First-principles data

compound & symmetry & system & functional & formation energy per atom [eV/atom] & lab value \\
\hline
rhombohedral samarium orthoaluminate & - & - & r2SCAN meta-GGA & -3.6 & SmAlO3 (perovskite, Pnma): formation enthalpy = -1790 kJ/mol (298 K) \\
RuY$_{2}$Li & Amm2 & - & r2SCAN+rVV10 & 0.0 & - \\
Ta2TcRhAs2 & P21/m & - & DFT (PBEsol) & -0.5 & - \\
YLiSi & P$\bar{6}$2m & - & r2SCAN+rVV10 & -0.7 & - \\
molybdenum monoarsenide & P$\bar{6}$m2 & - & r2SCAN meta-GGA & -0.3 & - \\
SnSr$_{3}$Se$_{4}$ & I$\bar{4}$3m & - & r2SCAN+rVV10 & -1.9 & - \\
RhBa$_{3}$As & P3m1 & - & r2SCAN meta-GGA & -0.7 & - \\
barium monosilicide & Cmcm & spin polarisation off & r2SCAN+rVV10 & -0.6 & BaSi (Cmcm): formation enthalpy = -100.2 kJ/mol (powder, Knudsen effusion vapour pressures) \\
ZrScTe$_{6}$ & Pm & - & DFT (PBE) & -0.7 & - \\
rock-salt TlBr & Fm-3m & - & r2SCAN meta-GGA & -1.0 & TlBr (Pm-3m): formation enthalpy = -172.5 kJ/mol, or -0.8939 eV/atom (298 K) \\
TbCuAs2 & P4/nmm & - & r2SCAN meta-GGA & -1.0 & - \\
HfCl$_{2}$F$_{2}$ & I4/mmm & - & r2SCAN meta-GGA & -3.0 & - \\
Sc$_{2}$LiNa$_{3}$O$_{4}$F$_{2}$ & P3m1 & - & BEEF-vdW & -2.9 & - \\
ThAcB$_{2}$C$_{2}$ & P$\bar{1}$ & - & r2SCAN meta-GGA & -0.4 & - \\
Al$_{7}$Cu$_{3}$Ni & Cm & - & r2SCAN meta-GGA & -0.3 & - \\
Ga$_{4}$Cu$_{6}$S$_{9}$ & Cm & - & r2SCAN meta-GGA & -0.6 & - \\
BaThPt2 & Pmmn & - & r2SCAN meta-GGA & -1.1 & - \\
Th2N2ICl & P4mm & - & r2SCAN+rVV10 & -2.3 & - \\
Nd4Ni2PbSb3 & Pmm2 & - & r2SCAN meta-GGA & -1.0 & - \\
BaZnCl4 & Pbcn & - & r2SCAN+rVV10 & -2.2 & - \\
K$_{3}$BS$_{3}$ & P2$_{1}$/c & - & r2SCAN+rVV10 & -1.2 & - \\
Ga$_{5}$Y$_{4}$Ba & Cmcm & - & DFT (PBE) & -0.6 & - \\
GaPtRh$_{3}$Mg$_{4}$ & Amm2 & - & r2SCAN meta-GGA & -0.7 & - \\
sodium lanthanum disulfide & Cm & - & r2SCAN meta-GGA & -2.1 & - \\